First-principles data

| crystal | space group | system | theory | remark | result | experiment |
|---|---|---|---|---|---|---|
| tetragonal Eu2PaO4Cl | P4/mmm, No. 123 | - | r2SCAN | the magnetic order is undecided | magnetic moment per atom 1.75 Bohr magnetons per atom | - |
| La/MgS(3 ML)/Ge(110) | - | - | PBEsol | - | interfacial separation energy 1.29 J/m^2 | - |
| Mg–V_O pair (threefold O site) in polar-phase HfO2 for Δμ(O) = −3 eV | - | - | VASP (HSE06 single points, Freysoldt) | - | trap depth of the first electron 1.66 eV; optical trap energy of the first electron 2.83 eV; binding energy 1.75 eV | - |
| tetragonal Zr2Ir2In | P4/mbm, No. 127 | (2 0 1) surface plane | RPBE | - | RPBE adsorption energy of C 1.90 eV | - |
| monoclinic Hg2Br2ClF | Cm, No. 8 | - | r2SCAN+rVV10 | - | volume 26.1 Å³/atom | - |
| triclinic WSe3Cl | P-1, No. 2 | (1 1 1) surface plane | r2SCAN+rVV10 | - | surface energy 0.35 J/m^2 | - |
| TbNi2Si2 | I4/mmm | - | r2SCAN | - | ΔE_f -0.88 eV/atom | - |
| hexagonal SrPd5 | P6/mmm, No. 191 | (21-31) surface plane | r2SCAN | - | surface energy 1.42 J/m^2 | - |
| tetragonal ZnAl8As9 | I-4m2, No. 119 | (1 0 0) surface plane, different surface termination | r2SCAN | - | electron work function 5.65 eV | - |
| RbSmO2 | R-3m | - | r2SCAN | - | STH level depth 1.33 eV; STH binding energy 0.48 eV | - |
| hexagonal BaAuSb | P6_3/mmc, No. 194 | (10-12) surface plane | PBE | - | surface energy 0.49 J/m^2 | - |
| ilmenite-type CdTiO3 | - | - | r2SCAN | - | volume 11.8 Å³/atom | volume 11.85 Å³/atom (diffraction) |
| orthorhombic PtP2 | Pnnm, No. 58 | (0 1 0) surface plane | r2SCAN | - | electron work function 5.25 eV | - |
| tetragonal LaZrGe | I4/mmm, No. 139 | - | r2SCAN+rVV10 | - | magnetic moment per atom 0.54 Bohr magnetons per atom | - |
| Hf2GaN | P63/mmc | - | r2SCAN | - | ΔE_f -1.22 eV/atom | - |
| tetragonal LaCuSbAs | P4/nmm, No. 129 | - | PBEsol | - | crystallographic density D_x 7.52 g cm⁻³; DOS at the Fermi level 0.19 per eV per atom | - |
| MgTe grown at 700 °C with anion share 1, incorporating 45% ZnTe and 10^15.8 lithium atoms per cm³ | - | - | Our DFT code (r2SCAN) | - | common logarithm of the number of holes per cubic centimeter 17.22; log₁₀ of the charge carried by compensating defects in e per cm³ 13.34; supersaturation Δμ -1.16 eV | - |
| orthorhombic Yb3GeO | Pnma, No. 62 | - | r2SCAN+rVV10 | - | magnetic moment per atom 0.00 Bohr magnetons per atom | - |
| orthorhombic LiCaRu4P4 | Cmmm, No. 65 | - | r2SCAN | - | volume 15.3 Å³/atom | - |
| orthorhombic RbBaBiF6 | Imm2, No. 44 | - | r2SCAN | - | ΔE_f -3.22 eV/atom | - |
| rhombohedral Ba3Al2Si2H4 | R-3m, No. 166 | - | r2SCAN+rVV10 | - | volume 20.9 Å³/atom | - |
| NaLuO2 | R-3m | - | r2SCAN | - | calculated smallest direct gap 4.31 eV | - |
| cubic Ba2CaTeO6 | Fm-3m, No. 225 | - | r2SCAN | - | magnetic moment per atom 0.00 Bohr magnetons per atom | - |
| monoclinic Cd3O2Cl2 | P2_1/c, No. 14 | - | HSE06 | - | calculated smallest direct gap 2.82 eV | - |